DFT results

## LiMg₆MnO₈ (P4/mmm), (100) plane strained biaxially by -1%
PBEsol results
net spin moment: 0.2 μ_B/atom

## Sr₂Mn₂O₅ (Pbam), (010) plane strained biaxially by -1.5%
r2SCAN results
remark: not the ground state
net spin moment: 0.9 μ_B/atom

## TiV2NbO8 (C2/m), +1% biaxial strain in the (010) plane
PBEsol results
net spin moment: 0.2 μ_B/atom

## MnPS₃ (C2/m), (001) plane strained biaxially by +3%
rev-vdW-DF2 results
net spin moment: 0.0 μ_B/atom

## Mo₂Co₂Ni (I4/mmm), +2.25% biaxial strain parallel to (110), zero out-of-plane strain
PBEsol results
net spin moment: 0.6 μ_B/atom

## Fe₂PtNi (Cmmm), uniaxial strain ∥ [001]: -3%, transverse dimensions constant
PBEsol results
net spin moment: 1.6 μ_B/atom

## TlFeGeO4 (P213)
PBE+U results
net spin moment: 0.0 μ_B/atom

## NiCu (Pmmn)
PBEsol results
net spin moment: 0.1 μ_B/atom

## Co₂NiAg (Pmm2)
PBEsol results
net spin moment: 1.0 μ_B/atom

## CaRu₂HfO₆ (R32)
PBE results
net spin moment: 0.2 μ_B/atom

## MoTiS3Te (P3m1)
revPBE results
net spin moment: 0.1 μ_B/atom

## WVSeTe₃ (P3m1), in the WMoSeTe₃ lattice
PBE results
net spin moment: 0.1 μ_B/atom

## NbZrVN₃ (Fmm2)
HSE06 results
net spin moment: 0.0 μ_B/atom

## VCd₇Ge (Cmmm)
PBE results
net spin moment: 0.0 μ_B/atom

## Co₇Zn₆Ge₂ (Fd3̄m)
PBE results
net spin moment: 0.0 μ_B/atom

## Ti2NbVO8 (Cmm2), +1.2% uniaxial strain along [010]
PBE results
net spin moment: 0.2 μ_B/atom

## IrCo₂Ga₃ (P4/mmm), at p = 9 GPa
PBE results
net spin moment: 0.1 μ_B/atom

## Bh CoPt
LAK results
net spin moment: 1.2 μ_B/atom
lab value: CoPt (L1_0, P4/mmm): saturation moment per atom = 0.95 μB (sample only partially ordered, neutron diffraction)

## Fe₂Pt₃Ni₃ (P4̄m2)
r2SCAN results
net spin moment: 1.3 μ_B/atom

## L10 FeNi (P4/mmm), +2% biaxial strain in the (001) plane, other dimensions held
PBEsol results
net spin moment: 1.6 μ_B/atom
lab value: unstrained Fe0.5Ni0.5 (alloy, Fm-3m): saturation moment per atom = 1.65 μB (magnetisation)

## CuCr₄VS₈ (F4̄3m), (001) plane strained biaxially by +1.5%
PBE results
remark: not the ground state
net spin moment: 0.7 μ_B/atom

## TiV2Ir5 (Ibam)
PBE results
net spin moment: 0.0 μ_B/atom

## Fe₆CoPd₅ (P4/mmm)
PBE results
net spin moment: 1.7 μ_B/atom

## CsMnZn₃F₉ (P6̄c2)
r2SCAN results
net spin moment: 0.4 μ_B/atom